First-principles data

Compound  Symmetry  System  Theory  Remark  Result  experiment
La4 O8 Pb1 Sr1  Amm2  -  BLYP  -  E_form -3.2 eV/atom  -
K2O (potassium monoxide)  P-3  -  PBE  -  lattice parameter a 7.041 Å; c-axis length 4.525 Å; density 2.415 g/cm³; average nearest-neighbor distance 2.652 Å; min. internuclear distance 2.636 Å  K2O (cubic, Fm-3m): density = 2.35 g/cm³ (298 K)
N7 Nb6 Ta1  P-6m2  -  PBE  -  calculated electronic gap between occupied and empty levels 0.000 eV  -
zinc-blende hafnium monocarbide (110) surface  -  14.3 Å thick  MACE-MPA-0+D3(BJ) (machine-learned potential)  -  E_surf 2.3 J m-2  HfC (phase not stated): mean surface energy = 1.825 J/m² (1773 K, multiphase equilibrium)
Cs2AgBiBr6  Fm-3m  -  PBEsol  -  lattice parameter a 11.19 Å  a = 11.25 Å (cubic double perovskite, powder X-ray diffraction)
S1 Se1 W1  P-3m1  freestanding sheet, number of layers: 1  HSE06@PBE  doubtful  CBM depth below vacuum 3.7 eV  -
HgZnTe2  P63mc  P substituting for Te (next to 1 Hg and 3 Zn), 25% P  PBEsol  -  calculated electronic gap between occupied and empty levels 0.000 eV  -
Ag3 In4  Amm2  -  PBEsol  -  bulk modulus B0 65 GPa  -
rutile-type silicon dioxide (100) surface  -  12.7 Å thick  LDA  -  calculated lowest direct bandgap 4.856 eV  bulk SiO2 (P42/mnm): optical gap = 8.75 eV (single crystal, 290 K, optical absorption threshold)
In4SbAs3  P-43m  -  PBEsol  -  cell volume per atom 30 Å³ per atom  -
Au1 Mg3  -  slab cut parallel to the (0001) plane, approximately 8 Å thick  LDA  -  D(E) averaged from about 0.2 eV below to about 0.2 eV above EF 0.425 states/eV per atom  -
PbSb2O6-type strontium metaantimonate  -  -  PBE  -  lattice parameter a 5.367 Å; c-axis length 5.457 Å  a = 5.272, c = 5.366 Å (294 K, diffraction)
Al3 As1 In1 P2 Sb1  Pmm2  -  GFN1-xTB (tight binding)  -  cell volume per atom 23 Å³ per atom  -
monoclinic InSe  C2/m  -  r2SCAN+D3(BJ)  -  lattice parameter a 11.73 Å; unit-cell edge length b 4.104 Å; c-axis length 4.760 Å; density 5.991 g/cm³; average nearest-neighbor distance 2.677 Å; angle β between the conventional lattice vectors a and c 110.3 °  InSe (phase not stated): density = 5.55 g/cm³
Al2 As5 Ga2 In1 (010) surface  Cm  4.1 Å thick  r2SCAN  -  calculated band-gap energy 2.1 eV  -
As1 Br1 V1  P3m1  freestanding sheet, number of layers: 1  PBE+D3(BJ)  doubtful  average nearest-neighbor distance 2.513 Å; vertical distance between the top and bottom atoms 3.195 Å; lattice parameter a 3.416 Å  -
KCdSb  P4/nmm  neutral Sb-on-Cd antisite, 24-atom cell, from the pure elements  LDA  doubtful: it includes the strain energy of another functional's geometry  defect formation energy 1.0 eV  -
Hf1 N5 Nb1 Ti2 Zr1  Imm2  -  LDA  -  D(E) averaged from about 0.4 eV below to about 0.4 eV above EF 0.416 states/eV per atom  -
Cd3HgZnTe5  Cm  -  Stillinger-Weber (force field)  -  cell volume per atom 33 Å³ per atom  -
eta-Hf3N2  R-3m  (11-20) surface, 9.6 Å film  rev-vdW-DF2  -  electron work function 3.4 eV  -
LiScTaS4  P2/m  Cl substituting for S (5-fold site), 25% Cl  SCAN  -  D(E) averaged from about 0.4 eV below to about 0.4 eV above EF 0.357 states/eV per atom  -
ordered CdSe0.5Te0.5 (11-20) surface  R3m  6.8 Å thick  PBE  -  E_surf 0.2 J m-2  -
In1 Sb3 Te6  R3m  I substituting for Te (I_Te) (site 2 of 6), substitution level 1/24  PBE+D3(BJ)  -  ΔE_sub -0.2 eV  -
C1 Hf1 W1  P3m1  -  PBEsol  -  lattice parameter a 3.093 Å; c-axis length 4.988 Å  -
Bi1 Br1 Cd1 S2  C2/m  -  revPBE  -  E_form -0.6 eV/atom  -
CdZnS2  P3m1  As substituting for S (site 1 of 6), 16.7% As  PBEsol  -  lattice parameter a 3.922 Å; c-axis length 20.06 Å; mean dopant-site bond length (CN = 4) 2.472 Å; volumetric strain based on volume per atom 2.036 %  -
Ru1 Si1 V1 (110) surface  F-43m  10.0 Å thick  PBE  -  electron work function 3.8 eV  -
Hf1 O3 Zn1  R3c  -  PBE  -  bulk modulus B0 189 GPa  -
SrBiTe2F  -  neutral Te-on-Bi antisite in a sheet, 20-atom cell  r2SCAN  -  net spin magnetic moment per cell 1 μB; largest atomic spin magnetic moment 0.259 μB  -
ordered Ga0.5Al0.5As (11-20) surface  R3m  8.0 Å thick  PBEsol  -  ionization potential 5.2 eV  -
Nb1 W4  R-3m  -  MACE-MPA-0 (machine-learned potential)  without LO-TO splitting  highest-frequency Γ mode without LO–TO splitting 243 cm-1  -
B20 manganese silicide (001) surface  P213  9.0 Å thick  PBEsol  -  net magnetization 0.8 μB per atom  -